Calculated properties

When Hg₂Zn₃S₂Te₃ (space group No. 160) ([11̄00] axis strained uniaxially by +3%) is calculated with Stillinger-Weber (force field), the volume is 27.0 A^3/atom.
We ran BEEF-vdW on UPd₂Ge₂ (space group No. 139) and found that its volume is 18.9 A^3/atom.
We ran PET-OMat-S (machine-learned potential) on Ti₃Sn (space group No. 221) (biaxially strained by -2.4% in the (110) plane) and found that its volume is 17.5 A^3/atom.
When ScPt₆Cd (space group No. 123) is calculated with SCAN+rVV10, the volume is 15.3 A^3/atom.
We ran MACE-MPA-0 (machine-learned potential) on UNi₂Ge₂ (space group No. 139) and found that its volume is 16.0 A^3/atom. In experiments on it, the volume is 15.96 Å³/atom (diffraction).
When magnesium aluminum oxide (space group No. 63) (biaxially strained by +1.2% in the (001) plane) is calculated with PET-MAD-S 1.6 (machine-learned potential), the volume is 8.7 A^3/atom. Measurements on unstrained MgAl2O4 (Fd-3m) find a volume of 9.42 Å³/atom (diffraction).
When Sr2WInO6 (space group Fm-3m) is calculated with PBEsol, the volume is 13.4 A^3/atom.
When hexagonal uranium(V,VI) oxide is calculated with PBEsol, the volume is 14.8 A^3/atom. Experiment gives U3O8 (C222) a volume of 15.08 Å³/atom (diffraction).